ScAl3N4 [Amm2], Amm2 order
functional: PET-MAD-S 1.6 (machine-learned potential)
V/N: 11.4 Å^3/atom

RbCuAlF6 [P312]
functional: PBEsol
enthalpy of formation: -2.69 eV atom⁻¹

Zn5SeTe4 [I-4, #82]
functional: Stillinger-Weber (force field)
Hill-averaged shear modulus G_H: 24.60 GPa
VRH Young's modulus: 65.17 GPa
c11: 92.36 GPa
c12: 46.55 GPa
c13: 48.12 GPa
c33: 86.32 GPa

iridium nickel silicide (IrNiSi4) [R-3m, #166], -0.8% uniaxial strain along [0001]
functional: r2SCAN
DOS near E_F (about ±0.2 eV): 0.185 states/eV per atom

chalcopyrite copper gallium disulfide
functional: PBEsol+D3
harmonic mean of the directional hole effective masses: 0.360 m_0
experimental value: hole mass 0.69 m_e (single crystal, Hall-effect analysis)

Co6HfTaTiSi6 [Fmm2, #42]
functional: r2SCAN
length of lattice vector a: 5.146 Å
unit cell dimension b: 9.583 Å
c-axis length: 15.44 Å
density: 8.111 g/cc
mean nearest-neighbour (NN) spacing: 2.322 Å
d_min(Co–first shell): 2.191 Å

Y2Ag intermetallic [P-62m, #189], at 1 GPa
functional: r2SCAN
length of lattice vector a: 7.539 Å
c-axis length: 4.953 Å
density: 5.837 g/cc
mean nearest-neighbour (NN) spacing: 2.921 Å
d_min(Y–first shell): 2.815 Å
longest center-to-vertex distance in the Y coordination polyhedron: 3.967 Å

manganese rhodium germanide (Mn2Rh3Ge) [P-3m1, #164]
functional: r2SCAN
DOS near E_F (about ±0.2 eV): 0.256 states/eV per atom
spin polarisation in the vicinity of the Fermi level: 49.49 %
Hill-averaged shear modulus G_H: 96.46 GPa
VRH Young's modulus: 248.5 GPa
c11: 332.5 GPa
c12: 136.5 GPa

Ta5Ag3 intermetallic [C2/m, #12]
functional: PET-OMat-S (machine-learned potential)
V/N: 18.1 Å^3/atom

tungsten selenide (W5Se2) [I4/mmm, #139]
functional: r2SCAN+D3(BJ)
enthalpy of formation: 0.06 eV atom⁻¹

nickel selenide (Ni2Se3) [P21/m, #11]
functional: PBEsol
calculated bandgap: 0.00 eV

LuMoN3 [Ama2]
functional: rSCAN
harmonic mean of the directional hole effective masses: 0.775 m_0

Fe8Mn3Pt2Ni3 intermetallic [Amm2, #38]
functional: PBEsol
remark: doubtful
magnetization M: 1.16 Bohr magnetons per atom

C4H20Cl6Ir2O6 [P-1, #2], -1.6% biaxial strain in the (001) plane
functional: HSE06+D3(BJ)
remark: doubtful
conduction-band effective mass: 3.79 m_0

C18H18Cl2N2O2 [P-1, #2], -3% biaxial strain in the (010) plane
functional: rVV10
remark: doubtful
conduction-band effective mass: 2.87 m_0

TiSeS4 [P2/m, #10]
functional: r2SCAN+D3(BJ)
calculated direct band gap: 0.716 eV

MnAl (manganese aluminum) [Pm-3m, #221], -1.5% uniaxial strain along [111]
functional: LDA
DOS near E_F (about ±0.2 eV): 1.109 states/eV per atom
average Fermi velocity: 2.688 10⁵ m/s
spin polarisation in the vicinity of the Fermi level: -81.95 %
largest local magnetic moment (spin contribution): 1.713 Bohr magnetons
strain energy per atom: 2.540 meV per atom
σ_uniaxial (tensile > 0): -4.723 GPa
experimental value: unstrained MnAl (τ, P4/mmm): ordered moment 1.94 μB (for Mn)

titanium niobium chromium nitride (TiNb3CrN5) [Imm2, #44]
functional: PBEsol
V/N: 9.9 Å^3/atom

HfVSe2Te2 [Cm, #8]
functional: rVV10
remark: without LO-TO splitting
ω_max(Γ): 232 1/cm

yttrium scandium thallium sulfide (YScTl2S4) [P2/m, #10]
functional: PBEsol
K_0: 54 GPa

NbWS4 [P2/m]
functional: rev-vdW-DF2
V/N: 18.6 Å^3/atom

antifluorite rubidium monoxide
functional: AM05
K_0: 24 GPa

CoMn intermetallic [P3m1, #156], +1.2% biaxial strain in the (10-10) plane
functional: LDA
DOS near E_F (about ±0.2 eV): 1.588 states/eV per atom
average Fermi velocity: 2.236 10⁵ m/s
spin polarisation in the vicinity of the Fermi level: -1.25 %
largest local magnetic moment (spin contribution): 0.953 Bohr magnetons

Y3MnAl3Ga2 intermetallic [P-62m, #189]
functional: r2SCAN
V/N: 20.1 Å^3/atom